HSE06 gives O6Sr2TiZr [Pmm2, no. 25] (at a pressure of 8 GPa) a theoretical band gap of 3.78 eV.
SCAN predicts that PdSe [F-43m] has a density of states within about 0.2 eV of the Fermi level of 0.871 states/eV per atom and a mean Fermi velocity of 6.471 10⁵ m/s.
PBEsol gives CrHf2N5Nb2 [I4/mmm, no. 139] a volume of 10.5 Å³ per atom.
LDA predicts that HfN2Zr [P-6m2, no. 187] (-1.6% (0001) biaxial strain) has a volume of 11.1 Å³ per atom.
PET-OMat-S+D3(BJ) (machine-learned potential) predicts that Al2NP [R3m, no. 160] has a shear modulus (Hill average) of 61.23 GPa, a Young's modulus (Hill average) of 156.3 GPa, an elastic constant C11 of 194.8 GPa, an elastic constant C12 of 54.25 GPa, an elastic constant C13 of 73.59 GPa and an elastic constant C33 of 276.2 GPa.
PET-OMat-S (machine-learned potential) gives a freestanding sheet of Se2W a formation energy of -0.46 eV per atom.
PBEsol gives TiTaWCo9 [P3m1] (-1.2% uniaxial strain along [0001]) a volume of 11.1 Å³ per atom.
optB86b-vdW predicts that Mo3S6Se2Ta [Pm, no. 6] (remark: doubtful) has a density of states within about 0.4 eV of the Fermi level of 0.253 states/eV per atom.
PBEsol gives HfNiSi [F-43m, no. 216] (-3% (001) biaxial strain) (remark: doubtful) a static dielectric constant of 24.1.
LDA gives GeSn [P3m1, no. 156] (+2% (0001) biaxial strain) a theoretical band gap of 0.00 eV.
PBE+D3(BJ) predicts that W5S6Se4 [Cm] (-1.6% biaxial strain in the (001) plane) has a hole mass (harmonic mean over directions) of 0.704 m_e, an energy relative to the unstrained cell of 4.617 meV/atom and a mean in-plane stress, positive in tension of -2.539 GPa.
GFN1-xTB (tight binding) predicts that WMoSe4 [Pmmn] (-0.5% biaxial strain in the (010) plane) has a theoretical smallest direct gap of 1.352 eV. Experimentally, unstrained WMoSe4 (alloy, P63/mmc) has a smallest direct gap of 1.6 eV (80 K, reflectance).
HSE06+D3(BJ) predicts that wurtzite ZnSe [P63mc] has a theoretical smallest direct gap of 2.554 eV. In experiments on ZnSe (P63mc), the band gap is 2.8 eV (wurtzite, 0 K, direct).
PET-OMat-S (machine-learned potential) gives Rb2PtF6 [P-3m1] (+1.5% shear strain between [11-20] and [1-100]) an energy relative to the unstrained cell of 0.144 meV/atom and a shear stress of 0.176 GPa.
revTPSS predicts that WC-type MoN has a density of states within about 0.2 eV of the Fermi level of 0.546 states/eV per atom and a mean Fermi velocity of 6.309 10⁵ m/s.
PBE+D3(BJ) gives MoVS4 [P-6m2] (-3.6% biaxial strain in the (0001) plane, other dimensions held) a magnetic moment of 0.08 μB per atom.